Nb4Rh17Te4 (space group C222) by r2SCAN meta-GGA => formation energy -0.5 eV per atom
potassium sodium copper selenide (K3NaCu4Se4) (space group No. 164) by optB86b-vdW => formation energy -0.7 eV per atom
Cr8PaTiSn7As7O48 (space group No. 5) by r2SCAN+U => formation energy -2.0 eV per atom
Cs3SbO (space group No. 115) by r2SCAN+rVV10 => formation energy -1.0 eV per atom
K8Ba8Nb7ReS32 (space group No. 6), without spin polarization by HSEsol => formation energy -1.5 eV per atom
Tl12Si5O16 (space group No. 197) by r2SCAN meta-GGA => formation energy -1.7 eV per atom
Rb2NaLiCa4I12 (space group No. 14) by r2SCAN+rVV10 => formation energy -1.7 eV per atom
In2Cr3O12 (space group P213) by r2SCAN meta-GGA => formation energy -1.8 eV per atom
intermetallic ScPt2In (space group No. 194) by r2SCAN meta-GGA => formation energy -1.0 eV per atom
KNa13Ra7Ba14Hg7As14S14 (space group No. 143) by r2SCAN meta-GGA => formation energy -1.4 eV per atom
MgNb2O6 (magnesium niobate) (space group No. 12) by DFT (PBEsol) => formation energy -2.7 eV per atom [experiment: MgNb2O6 (Pbcn): formation enthalpy -2576 kJ/mol (powder, DSC heat of reaction of MgO with Nb2O5)]
Ga3Te2Se (space group No. 63) by r2SCAN+rVV10 => formation energy -0.5 eV per atom
beta-indium(III) selenide by r2SCAN meta-GGA => formation energy -0.7 eV per atom [experiment: In2Se3 (phase not stated): formation enthalpy -82 kcal/mol, or -0.711 eV/atom (298 K)]
cadmium tin fluoride (CdSnF4) (space group No. 15) by DFT (PBEsol) => formation energy -2.2 eV per atom
lead manganese oxide (PbMnO4) (space group No. 60) by r2SCAN+U => formation energy -1.5 eV per atom
B4O3N2 (space group No. 63) by r2SCAN meta-GGA => formation energy -2.0 eV per atom
tantalum niobium nitride (TaNb3N4) (space group No. 187) by r2SCAN meta-GGA => formation energy -1.3 eV per atom
Ac3Te2Se2 (space group No. 199) by r2SCAN+rVV10 => formation energy -2.1 eV per atom
barium bismuth oxide (Ba8Bi2O11) (space group No. 8) by r2SCAN meta-GGA => formation energy -2.4 eV per atom
aluminum chromium selenide (Al2CrSe4) (space group No. 12) by r2SCAN+rVV10 => formation energy -0.9 eV per atom
strontium tantalum vanadium oxide (Sr2TaVO6) (space group No. 139) by r2SCAN+U => formation energy -3.2 eV per atom
Sr2Mn2O4Se (space group No. 62) by HSE06 hybrid DFT => formation energy -2.3 eV per atom
Zn2TeS (space group No. 160) by r2SCAN meta-GGA => formation energy -0.7 eV per atom
La4CrTiRu2O12 (space group P21/c) by r2SCAN meta-GGA => formation energy -2.9 eV per atom
BaZn3O4 (space group I-42m) by r2SCAN+rVV10 => formation energy -1.9 eV per atom
Ba2LaC10O3 (space group Pmmn) by r2SCAN meta-GGA => formation energy -1.1 eV per atom
tantalum iridium carbide (Ta2IrC2) (space group No. 139) by DFT (PBEsol) => formation energy -0.5 eV per atom
KY4Th3As6Te2 (space group R-3m) by DFT (PBEsol) => formation energy -1.5 eV per atom
TlGaCl6 (space group P-1) by r2SCAN+rVV10 => formation energy -1.1 eV per atom
yttrium aluminum carbide (Y2AlC) (space group No. 194) by r2SCAN meta-GGA => formation energy -0.3 eV per atom
AlGeTe (space group No. 156) by r2SCAN+rVV10 => formation energy -0.3 eV per atom
Bi8As16O35 (space group No. 1) by r2SCAN+rVV10 => formation energy -1.3 eV per atom